crystal	space group	system	functional	remark	result	measured
Nb$_2$As	I4/mmm	-	HSE06	without LO-TO splitting	highest-frequency Γ mode without LO–TO splitting 310 cm⁻¹	-
fluorite CdF$_2$	-	uniaxial ε_[111] = -2.25%, ε$_⊥$ = 0	GW (G₀W₀@HSE06)	-	theoretical bandgap 6.55 eV	unstrained CdF2 (Fm-3m): band gap = 8.0 eV (approximate)
GaMn$_2$AgTe$_4$	I-42m	with the lattice vectors of AgMn$_2$InTe$_4$	r2SCAN	-	lowest zone-center optical phonon frequency (negative if imaginary) 42.16 cm⁻¹	-
Au$_3$KCs$_2$Br$_6$	C2/m	-	r2SCAN	-	effective mass of electrons 0.61 m_0	-
3C-SiC	F-43m	-	PET-OMAD-S (machine-learned potential)	without LO-TO splitting	highest-frequency Γ mode without LO–TO splitting 781 cm⁻¹	highest zone-centre phonon = 797.5 cm⁻¹ (3C (zinc blende), 292 K, FTIR reflectance)
NiAu2	I4/mmm	-	LDA (VWN)	doubtful: the average over energy may be far from the value at the Fermi level itself, and can even change the other way	average DOS within approximately ±0.2 eV of the Fermi level 0.904 states/eV per atom; mean magnitude of the group velocity on the Fermi surface 3.405 10⁵ m/s	-
ZrCl$_4$	I-42m	external pressure of 2 GPa	LDA	without LO-TO splitting	highest-frequency Γ mode without LO–TO splitting 427 cm⁻¹	-
NbAlPbSrO$_6$	F-43m	-	PBEsol	doubtful	effective mass of electrons 1.02 m_0	-
InNi$_4$Lu	F-43m	-	HSE06	-	lowest zone-center optical phonon frequency (negative if imaginary) 114.3 cm⁻¹	-
Al5P3Sb2	R3m	-	GW (G₀W₀@HSE06)	-	theoretical bandgap 0.91 eV	-
ZrV$_2$S$_5$Te	P3m1	-	LDA	doubtful: it includes the strain energy of another functional's geometry	formation energy from the elements -1.00 eV/atom	-
GeBiTe$_2$Se	C2	-	r2SCAN+D3(BJ)	-	density ρ 6.326 g/cm^3; average nearest-neighbour interatomic distance 2.584 Å; lattice parameter a 7.210 Å; unit-cell edge length b 12.38 Å; c-axis lattice parameter 7.241 Å; lattice angle β of the conventional cell 90.22 °	-